Ba(BrO3)2·H2O (C2/c): calculated and measured properties

Density. Calculations give 4.07 g/cm³ with r2SCAN+rVV10 and 3.95 g/cm³ with r²SCAN. Experiment gives 3.99 g/cm³ (printed as specific gravity) and 3.95 g/cm³.

Formation energy. Calculations give -0.83 eV/atom with OFR2, -0.826 eV/atom with r²SCAN, -0.755 eV/atom with HSE, -0.996 eV/atom with MACE-MPA-0 (machine-learned potential), -0.921 eV/atom with GGA-PBEsol and -0.874 eV/atom with r2SCAN+rVV10. Measurements give -1003 kJ/mol for Ba(BrO3)2(H2O), or -0.8663 eV/atom (formation enthalpy, monoclinic), -243.84 kcal/mol for Ba(BrO3)2(H2O), or -0.88116 eV/atom (formation enthalpy, 298 K) and -1050 kJ/mol for BaH2Br2O7, or -0.911 eV/atom (formation enthalpy, compiled standard thermodynamic table).